First-principles data

| Compound | Symmetry | Theory | Average volume per atom [Å³/atom] | expt. |
|---|---|---|---|---|
| tetragonal UK2O4 | I4/mmm, tetragonal | DFT (PBEsol) | 18 | volume = 17.62 Å³/atom (diffraction) |
| orthorhombic Al6AgRhRu2 | Amm2, orthorhombic | r2SCAN+rVV10 | 14 | - |
| orthorhombic Co6PdMn5 | Cmmm, orthorhombic | DFT (PBEsol) | 11 | - |
| hexagonal GaCuHf | P-62m, hexagonal | MACE-MPA-0 (machine-learned potential) | 16 | - |